First-principles data

crystal	space group	system	method	remark	highest spin moment of any atom [Bohr magnetons]	experiment
HCrO2	Pm	-	PBEsol	-	2.700	-
NiHI	P6_3/mmc	cell parameters taken from VHI	r2SCAN	-	0.988	-
CaMn2As2O8	R-3	-	r2SCAN	-	4.580	-
Li3CuNi4O8	C2/m	-	PBE+U	-	1.720	-
ZnCoTe2	Pmmm	cell parameters taken from ZnMnTe2	PBEsol	-	1.677	-
Sr2CoWS6	Fm-3m	8 GPa	PBE	-	0.798	-
MgCrFeO4	C2/c	-	r2SCAN	-	4.130	-
hexagonal Gd2O3	P-3m1	-	PBEsol+U	-	6.994	-
NaPtFeO3	Fddd	-	r2SCAN	-	4.030	-
CsKMnF6	F-43m	cell parameters taken from CsRbMnF6	r2SCAN	-	2.780	-
Mn2P2S3Se3	R3	-	SCAN	-	4.386	MnPS1.5Se1.5 (alloy, layered rhombohedral, MnPSe3 type, R-3): ordered moment = 4.37 μB (for Mn, 15 K, neutron magnetic PDF)
Li6MnCl8	Fm-3m	-	PW91+U	-	4.606	-
Mn3Rh4Si3	Cmc2_1	-	PBE	-	3.120	-
Rb3MnO3	P2_1/c	-	PBE+U	-	3.750	-
CrN	I4/mmm	+2% [001] uniaxial strain	r²SCAN+rVV10	-	2.564	unstrained CrN (NaCl type): ordered moment = 2.4 μB (for Cr, low temperature, neutron diffraction)
CoNi2Ti2As4	Cmce	-	PBE	-	0.000	-
Ca3MnIrO6	R-3c	-	PBE+U	-	4.500	-
La4NiGa12	Im-3m	-	PBE	-	0.000	-
HfTiFe2H2	Amm2	(001)-plane biaxial strain: -0.8%	PBE	doubtful	0.266	-
RbFeO2	Pna2_1	-	PBE+U	-	4.110	RbFeO2 (Pbca): ordered moment = 3.925 μB (for Fe, neutron powder diffraction)
KCoNb2O7	Pmc21	-	r2SCAN	-	2.930	-
Pb2NiNb2O8	P2_1/m	-	r2SCAN	-	1.650	-
Ba4Y2Mn7O15	Cmmm	-	PBE+U	-	4.410	-
ramsdellite MnO2	Pnma	-	PBE	-	2.744	MnO2 (rutile, P42/mnm): ordered moment = 2.34 μB (for Mn, neutron scattering)
Cs3Ni2ZnF9	P6_3/mmc	-	PBE+U	-	1.830	-
Sc3Fe20B6	Fm-3m	-	PBE	-	2.170	-
MnHfO2Br2	Pmm2	+3.6% uniaxial strain along [010], other dimensions held	vdW-DF-C09	-	4.489	-
MnNi3B2C2	P-6m2	-	PBEsol	doubtful	0.837	-
Ni2SiO4	Fd-3m	spins alternating (001) planes	PBEsol+U	-	1.710	Ni2SiO4 (Pnma): ordered moment = 2.03 μB (for Ni, 2 K, neutron powder diffraction)
NbTi3O8	C2/m	-	PBE	-	0.148	-
3C-BaRuO3	-	4 GPa	HSE06	-	1.094	-
Mn2PI	Cm	-3% [100] uniaxial strain	r2SCAN	-	4.054	-